Computed values

We ran vdW-DF-cx on As2S2Se (R-3m) (remark: without LO-TO splitting) and found that its ω_max(Γ) is 313 cm^-1.
When Sc2Se2Te (Immm) (+1.5% (100) biaxial strain, out-of-plane dimension fixed) is calculated with HSE, the calculated direct gap Eg,dir is 2.151 eV.
We ran HSE12s on Lu2ZnIn (P4/mmm) and found that its volume is 23.6 Å³ per atom.
When AgSn2 (I4/mcm) is calculated with GGA-PBEsol, the volume is 23.0 Å³ per atom.
When TiSnTaSe6 (P3m1) ((10-10)-plane biaxial strain: +2%) is calculated with HSE06+D3(BJ), the density of electronic states g(E) within roughly 0.2 eV on either side of the Fermi level is 0.248 states/eV per atom, the total energy per atom referenced to zero strain is 5.350 meV atom⁻¹ and the half-trace of the in-plane stress tensor (compression negative) is 1.870 GPa.
When CdZn3Ge2O8 (R-3m) is calculated with PET-OMAD-S (machine-learned potential), the lowest q = 0 optical phonon frequency ν_opt (minus sign if imaginary) is 74.20 cm^-1, the directionally averaged lattice thermal conductivity κL at room temperature is 4.512 W m⁻¹ K⁻¹, the lattice thermal conductivity perpendicular to the c axis at room temperature is 4.434 W m⁻¹ K⁻¹, the lattice thermal conductivity κL along c at room temperature is 4.669 W m⁻¹ K⁻¹ and the direction-averaged lattice contribution to the thermal conductivity at room temperature with every element isotopically pure is 4.579 W m⁻¹ K⁻¹.
We ran PET-OMat-S (machine-learned potential) on Cd2Ag3 (Immm) (uniaxial strain ∥ [001]: -1.5%) and found that its total energy per atom referenced to zero strain is 0.677 meV atom⁻¹ and its uniaxial stress (tension positive) is -0.799 GPa.
We ran GGA-PBEsol on β-molybdenum monoboride (Cmcm) (+1.6% (001) biaxial strain, out-of-plane dimension fixed) (remark: without LO-TO splitting) and found that its ω_max(Γ) is 690 cm^-1.
When HfZn (P4/mmm) (keeping the TiZn lattice) is calculated with r2SCAN+SOC, the density of electronic states g(E) within roughly 0.2 eV on either side of the Fermi level is 0.623 states/eV per atom, the average electron speed at the Fermi level is 5.196 10⁵ m/s, the direction-averaged ωp is 5.967 eV, the bare in-plane plasma frequency ωp,ab is 6.387 eV, the intraband plasma frequency ωp (E ∥ c) is 5.025 eV and the ρ0λ averaged over transport directions is 8.501 10⁻¹⁶ Ω m².
We ran PET-OMat-S (machine-learned potential) on D019 WCo3 ((0001)-plane biaxial strain: -1%) and found that its total energy per atom referenced to zero strain is 3.983 meV atom⁻¹ and its half-trace of the in-plane stress tensor (compression negative) is -5.691 GPa.
When NaCaAlH6 (F-43m) (keeping the NaSrAlH6 lattice) is calculated with HSE, the calculated band gap is 3.19 eV.
When Mo2RuNi (I4/mmm) is calculated with MACE-MPA-0 (machine-learned potential), the Debye temperature derived from elastic moduli is 427.9 K.
We ran M06-2X on K4CdAs2 (R-3m) and found that its calculated direct gap Eg,dir is 2.867 eV.
When CuAuIn4 (P4/mmm) is calculated with GGA-PBEsol, the density of electronic states g(E) within roughly 0.4 eV on either side of the Fermi level is 0.311 states/eV per atom and the highest phonon frequency at q = 0 for the cell used in the calculation is 169.6 cm^-1.
When Ti3TeO5 (P31m) is calculated with r2SCAN+D3(BJ)-ATM, the ΔEf is -2.75 eV per atom.
When CuC4N3 (Ima2) is calculated with rVV10, the volume is 14.0 Å³ per atom.
When C2BrNO (P-1) is calculated with SevenNet-0+D3(BJ) (machine-learned potential) (remark: doubtful: it relaxed to a cell whose proportions differ from the given one's by over 8%), the volume is 17.6 Å³ per atom.
When Hf2Ge (I4/mcm) (-0.5% uniaxial strain along [110]) is calculated with OFR2, the volume is 18.7 Å³ per atom.
When Nb2W2C3 (R3m) is calculated with r2SCAN+rVV10+SOC, the density of electronic states g(E) within roughly 0.2 eV on either side of the Fermi level is 0.416 states/eV per atom.
We ran r2SCAN+D3(BJ)+SOC on Heusler HfPd2Sn (Fm-3m) and found that its ΔEf is -0.73 eV per atom.
When tetragonal silicon(IV) sulfide (I-42d) ((100)-plane biaxial strain: -0.8%) is calculated with r²SCAN, the calculated band gap is 3.49 eV.
When rock-salt CaO (Fm-3m) is calculated with HSE06+BSE, the binding energy of the lowest zero-momentum exciton is 0.482 eV, the lowest optically allowed excitonic transition energy is 5.153 eV and the RI at 589 nm (incl. excitons) is 2.024. Measurements on it find a refractive index of 1.838 (lime, at 589 nm).
We ran r²SCAN on TiTa2Mo (Immm) and found that its lattice constant a is 3.247 Å, its unit-cell edge length b is 4.626 Å, its cell parameter along the c axis is 9.117 Å, its D_calc is 12.26 g/cc, its average nearest-neighbor distance is 2.726 Å and its mean nearest-neighbour (NN) distance of molybdenum for a coordination number of 8 is 2.759 Å.
We ran r²SCAN on cadmium silicon diphosphide (I-42d) ((001)-plane biaxial strain: -0.5%) and found that its lowest q = 0 optical phonon frequency ν_opt (minus sign if imaginary) is 69.54 cm^-1, its directionally averaged lattice thermal conductivity κL at room temperature is 13.82 W m⁻¹ K⁻¹, its lattice thermal conductivity perpendicular to the c axis at room temperature is 14.10 W m⁻¹ K⁻¹, its lattice thermal conductivity κL along c at room temperature is 13.26 W m⁻¹ K⁻¹ and its direction-averaged lattice contribution to the thermal conductivity at room temperature with every element isotopically pure is 14.26 W m⁻¹ K⁻¹. Experimentally, unstrained CdSiP2 (I-42d) has a thermal conductivity of 13.6 W/(m K) (295 K). Experimentally, unstrained CdSiP2 (chalcopyrite, I-42d) has a thermal conductivity of 13.6 W/(m K) (single crystal).